| compound | space group | system | measured | method | mean atomic volume [Å³/atom] |
|---|---|---|---|---|---|
| CsLiSnBr4Cl2 | C2 | -3% biaxial strain in the (001) plane | - | WC | 33.8 |
| Al2Ga4N4PSb | Cm, #8 | (100) biaxial strain, ε = -1.5% | - | r2SCAN meta-GGA | 14.3 |
| intermetallic Cu5Ag | P2/m, #10 | - | - | EAM (force field) | 13.0 |
| β-molybdenum digermanide | I4/mmm, #139 | - | MoGe2 (Pnma): volume 15.65 Å³/atom (diffraction) | HSE12 | 14.7 |
| intermetallic Rh2CuAl3 | P-3m1, #164 | - | - | rSCAN | 13.2 |
| intermetallic Au4Cu3 | I4/mmm, #139 | - | - | SevenNet-l3i5 (machine-learned potential) | 15.5 |
| Ba2N2H | C2/c | - | - | SevenNet-0 (machine-learned potential) | 21.9 |
| AlIn3N2PSb | Cm, #8 | - | - | DFT (PBEsol) | 20.5 |
| TaHfVN3 | P-6 | - | - | r2SCAN meta-GGA | 11.0 |
| SrPb3S4 | R-3m | +1% uniaxial strain along [1-100] | - | PET-OMAD-S (machine-learned potential) | 26.2 |
| GeSc2Si2 | P4/mbm, #127 | - | - | r²SCAN+rVV10 | 17.8 |
| MnP-type nickel monogermanide | - | +1% [001] uniaxial strain | unstrained NiGe (Pnma): volume 13.40 Å³/atom (diffraction) | HSE06 hybrid DFT | 13.2 |
| B2NSb | R3m, #160 | - | - | DFT (PBEsol) | 11.9 |
| germanium | I4/mmm, #139 | - | Ge (Fd-3m): volume 22.63 Å³/atom (diffraction) | MS1 | 23.9 |
| CaGa2Se4 | I422 | - | CaGa2Se4 (Fddd): volume 25.00 Å³/atom (diffraction) | optB88-vdW | 25.5 |
| Cd5SSe3Te | R3m, #160 | - | - | HSE06 hybrid DFT | 29.4 |